Y<sub>4</sub>Sb<sub>3</sub>Te in #25 / DFT-r2SCAN / N(E) within ~0.2 eV of E<sub>F</sub> 0.343 states/eV per atom
GeIn<sub>2</sub>Te<sub>4</sub> in #82 / DFT-HSE06 / V/N 38 Å³/atom
HfZrTi2V2Ru2 in P-4m2 / DFT-PBEsol / E<sub>form</sub> -0.2 eV per atom
C<sub>10</sub>H<sub>8</sub>Br<sub>2</sub>Cl<sub>2</sub>N<sub>2</sub>Pt in #2, at 2 gigapascals / HSE06+D3(BJ) (remark: without LO-TO splitting) / highest-frequency Γ mode without LO–TO splitting 3255 cm^-1
Sn<sub>2</sub>GeSeTe<sub>2</sub> in #156, (0001)-plane biaxial strain: -3% / DFT-HSE06 / strain energy per atom 13.05 meV per atom / avg. in-plane stress (+ = tension) -2.539 GPa
CdPb<sub>3</sub>SSe<sub>3</sub> in #99, (001)-plane biaxial strain: +1% / DFT-PBEsol / V/N 27 Å³/atom
ZnWV in #156 / RPA@r²SCAN / E<sub>form</sub> 0.2 eV per atom
C<sub>4</sub>H<sub>3</sub>IN<sub>2</sub> in #62 / TASK (remark: doubtful: the cells may differ in a second way, such as a distortion that only some of them made, so their differences needn't come from the stated change) / theoretical minimum direct energy gap 3.656 eV
AlPd<sub>8</sub> in #139, at 6 gigapascals / EAM (force field) / V/N 14 Å³/atom
YPd5Al2 in I4/mmm, at 5 GPa / DFT-r2SCAN / lattice constant a 4.072 angstrom / lattice parameter c 14.71 angstrom / mass density 9.188 g/cm^3 / average nearest-neighbor distance 2.622 angstrom / minimum first-shell coordination distance d<sub>min</sub> of Al 2.537 angstrom / maximum first-shell Al–neighbour separation r<sub>max</sub> 2.881 angstrom [measured: YPd5Al2 (tetragonal ZrNi2Al5-type, I4/mmm) at ambient pressure: a = 4.121, c = 14.822 Å (powder, X-ray diffraction)]
Ag<sub>7</sub>Ir in #225, at 9 gigapascals / DFT-r2SCAN / theoretical energy gap 0.0 eV
C<sub>28</sub>H<sub>10</sub>F<sub>8</sub>Te<sub>4</sub> in #14 / rVV10 / V/N 12 Å³/atom
SiN<sub>2</sub> in #205, (001)-plane biaxial strain: -1.2% / SCAN+rVV10 / electron band mass 0.66 m0
SnPb<sub>2</sub>STe<sub>2</sub> in #139 / DFT-PBEsol / E<sub>form</sub> -0.3 eV per atom
CoRuTa in #194 / DFT-HSE06 (remark: doubtful: it includes the strain energy of another functional's geometry) / E<sub>form</sub> -0.2 eV per atom
MnCo4Ni in P2/m, on the lattice of MnCo4Pd / DFT-PBEsol / total magnetic moment per atom 1.7 μB per atom